First-principles data

[r²SCAN] CdHg3S3Se in R3m: V/N = 26.7 Å³ per atom
[r²SCAN] MgSiP₂ in Cm, #8: V/N = 21.0 Å³ per atom; vs lab value: MgSiP2 (I-42d): volume 20.65 Å³/atom (diffraction)
[SCAN+rVV10] InGeGaTe₃ in I4mm, #107, (100) biaxial strain, ε = +2%: V/N = 28.0 Å³ per atom
[PET-OMat-S (machine-learned potential)] ScGa2Al2N5 in R3m, +1% biaxial strain in the (0001) plane: V/N = 12.1 Å³ per atom
[MACE-MPA-0 (machine-learned potential)] Sb₄GaNAs₄ in I4̄, #82 (remark: doubtful: it relaxed to a cell whose proportions differ from the given one's by over 8%): V/N = 27.2 Å³ per atom
[PBEsol] wolframite-type ScNbO4 in P2/c: V/N = 11.5 Å³ per atom
[r2SCAN+D3(BJ)] η-AuSn₄ in Ccce, #68, (001) biaxial strain, ε = +0.8%: V/N = 25.2 Å³ per atom; vs lab value: unstrained AuSn4 (Aea2): volume 24.84 Å³/atom (diffraction)
[r²SCAN] Cu2AlBS4 in I-4, +1.6% biaxial strain in the (001) plane: V/N = 16.4 Å³ per atom
[HSE06] A15 V3Au in Pm-3n, +2.4% biaxial strain in the (001) plane: V/N = 14.6 Å³ per atom; vs lab value: unstrained V3Au (Pm-3m): volume 15.57 Å³/atom (diffraction)
[r²SCAN] Sc₂ZrIn in Pmmm, #47: V/N = 23.1 Å³ per atom
[r²SCAN] BiTeF in P6₃mc, #186, (0001) biaxial strain, ε = +1%: V/N = 28.1 Å³ per atom
[r²SCAN] SrMn₂Sb₂ in I4/mmm, #139, pressure: 0.5 GPa: V/N = 26.2 Å³ per atom
[r²SCAN] SrMgAgSi2 in I-4m2: V/N = 21.1 Å³ per atom
[r²SCAN] wurtzite-kesterite Cu₂ZnSiS₄, (100) biaxial strain, ε = +1.2%: V/N = 18.2 Å³ per atom; vs lab value: unstrained Cu2ZnSiS4 (Pmn21): volume 18.26 Å³/atom (296 K, diffraction)
[BEEF-vdW] Ga₃AsBi₂ in I4̄m2, #119: V/N = 30.9 Å³ per atom
[HSE06] Mg₃ZnSi₂O₈ in Cm, #8, uniaxial [001] strain of +1%: V/N = 8.8 Å³ per atom
[MACE-MPA-0 (machine-learned potential)] Zr₆InGa₂N₃ in C2/m, #12: V/N = 16.7 Å³ per atom
[PET-OMAD-S+D3(BJ) (machine-learned potential)] ordered MgTe₀.₅Se₀.₅ in P4/mmm, #123, 1/1 superlattice: V/N = 22.1 Å³ per atom
[HSE06] V₂MoRu in Fm3̄m, #225: V/N = 13.5 Å³ per atom
[HSE06] CsCl-type LuZn: V/N = 21.6 Å³ per atom; vs lab value: volume 21.27 Å³/atom (diffraction)
[PBEsol] AlN in R3m, #160, uniaxial [0001] strain of -0.8%: V/N = 10.4 Å³ per atom; vs lab value: unstrained AlN (P63mc): volume 10.43 Å³/atom (diffraction)
[r2SCAN-L] YNbAl₄ in F4̄3m, #216: V/N = 17.6 Å³ per atom
[optB86b-vdW] Ni₂CuAl₃ in Cmmm, #65: V/N = 12.3 Å³ per atom
[PBEsol] NiCo2Si3 in P4/mmm: V/N = 10.6 Å³ per atom
[HSE06] SrIrGe₂ in R3̄m, #166, (0001) biaxial strain, ε = +1.5%: V/N = 21.4 Å³ per atom
[PBE0] BaPdTe in Cmcm, #63: V/N = 29.3 Å³ per atom
[LDA] ordered Zr₀.₅Hf₀.₅N in P6̄m2, #187: V/N = 11.3 Å³ per atom
[HSE06+D3(BJ)] Sc₂HfN₂ in R3̄m, #166: V/N = 13.6 Å³ per atom
[LDA] KN3 in R-3m: V/N = 18.7 Å³ per atom; vs lab value: KN3 (I4/mcm): volume 16.62 Å³/atom (diffraction)
[rVV10] CuC₂N₃ in Cmcm, #63, (001) biaxial strain, ε = +2%: V/N = 13.9 Å³ per atom
[PBEsol] Ti₃Mo₅ in C2, #5: V/N = 15.3 Å³ per atom
[HISS] CdMg₆S₇ in R3m, #160: V/N = 22.9 Å³ per atom